formula, space group, system, method, volume [Å³/atom], expt.
Ru₃Pt₅Co₂Si₅, "R3m, rhombohedral", -, DFT (r2SCAN), 15.4, -
NbTaAs₂P₂, "Pm, monoclinic", -, DFT-PBEsol, 16.6, -
Ba2GaTaO6, Fm-3m, -, DFT-PBEsol, 13.0, -
titanium tritelluride, "P4/mmm, tetragonal", (110)-plane biaxial strain: -2%, SCAN+rVV10, 27.2, -
Mn12Si5, R32, -, DFT-PBEsol, 11.2, -
IrCo2Ni2Si10, R3m, at 3 GPa, DFT-PBEsol, 13.0, -
Nb₅Te₄, "I4/m, tetragonal", -, SevenNet-l3i5 (machine-learned potential), 22.4, volume 21.63 Å³/atom (diffraction)
Al₂Ru, "Pnma, orthorhombic", -, DFT-PBEsol, 13.8, -
Ca3PbSe4, Imma, -, DFT-PBEsol, 26.3, -
Ba2NiAl, R3m, -, DFT (r2SCAN), 37.1, -
PNO, "Cc, monoclinic", -, DFT (r2SCAN), 12.5, -
NbCu2, Fd-3m, -, HSE12, 13.9, -